With PET-OMat-S (machine-learned potential), we obtain for ordered CdS0.8Se0.2 (Cm, #8) a volume of 27 Å³/atom.
Calculations on rock-salt muriate of potash with r²SCAN yield a volume of 31 Å³/atom. Measurements on it find a volume of 30.94 Å³/atom (diffraction).
Calculations on In2PSb (P3m1) with PET-MAD-S 1.6 (machine-learned potential) yield a volume of 30 Å³/atom.
Calculations on Sc2Ge2O5 (P-3m1, #164) with LDA yield a volume of 12 Å³/atom.
Calculations on the Ag-Pt compound Ag3Pt (Pm-3m, #221) (under biaxial strain of +0.75% in the (001) plane) with PET-OMAD-S (machine-learned potential) yield a volume of 16 Å³/atom.
With PBEsol, we obtain for cubic spinel trigermanium tetranitride a volume of 10 Å³/atom.
Calculations on Cu6TaNbTe8 (copper tantalum niobium telluride) (P-42m, #111) (under biaxial strain of -1.6% in the (110) plane) with PET-MAD-S 1.6 (machine-learned potential) yield a volume of 26 Å³/atom.
With r²SCAN, we obtain for lithium manganese dioxide (LiMnO2) (Pmmn, #59) (under biaxial strain of +1% in the (010) plane) a volume of 9 Å³/atom. Experimentally, unstrained LiMnO2 (Pmmn) has a volume of 9.23 Å³/atom (diffraction).
Calculations on the Co-Fe-Ni compound Co3Fe2Ni5 (P4/mmm, #123) with SevenNet-0 (machine-learned potential) yield a volume of 11 Å³/atom.
With rev-vdW-DF2, we obtain for SnGeSb4Te8 (P2/m, #10) a volume of 32 Å³/atom.
With PBEsol, we obtain for GeSi2C2Sn (Cm, #8) (uniaxial [001] strain of -2%) a volume of 15 Å³/atom.
With LDA, we obtain for sphalerite-type cadmium(II) telluride a volume of 33 Å³/atom. Experimentally, CdTe (F-43m) has a volume of 34.01 Å³/atom (diffraction).
With PET-OMat-S (machine-learned potential), we obtain for LaAlSi (lanthanum aluminum silicide) (I4_1md, #109) a volume of 23 Å³/atom.
With r²SCAN, we obtain for BiGaO3 (bismuth gallium oxide) (I4/mcm, #140) a volume of 12 Å³/atom.
Calculations on zinc-blende aluminium nitride with PBE+D3+SOC yield a volume of 11 Å³/atom. In experiments on AlN (P63mc), the volume is 10.43 Å³/atom (diffraction).
With PBE, we obtain for Ta2Si3C5 (P3m1, #156) (uniaxial [0001] strain of +1.5%) a volume of 12 Å³/atom.
Calculations on YNi4B (yttrium nickel boride) (P6/mmm, #191) (uniaxial [11-20] strain of +3%) with PET-OMAD-S (machine-learned potential) yield a volume of 12 Å³/atom.
Calculations on zinc-blende InAs (F-43m) (-2% biaxial strain in the (001) plane) with revPBE+D3(BJ) yield a volume of 28 Å³/atom. Measurements on unstrained InAs (F-43m) find a volume of 27.79 Å³/atom (diffraction).
With PBE, we obtain for Ba3Zr2O7 (I4/mmm) a volume of 16 Å³/atom.
Calculations on the Ti-Cu compound TiCu (R-3m, #166) with PBE yield a volume of 15 Å³/atom. Measurements on TiCu (P4/mmm) find a volume of 14.08 Å³/atom (diffraction).
With PBEsol, we obtain for Cd5S2SeTe2 (R3m, #160) a volume of 29 Å³/atom.
Calculations on FeCuIr4Se8 (iron copper iridium selenide) (F-43m, #216) (uniaxial [001] strain of +1%) with PET-OMat-S (machine-learned potential) (remark: not the ground state) yield a volume of 21 Å³/atom.
Calculations on HfSi5N8 (I-4, #82) with GFN1-xTB (tight binding) yield a volume of 11 Å³/atom.
With LDA, we obtain for PbSnCTe (R3m) a volume of 24 Å³/atom.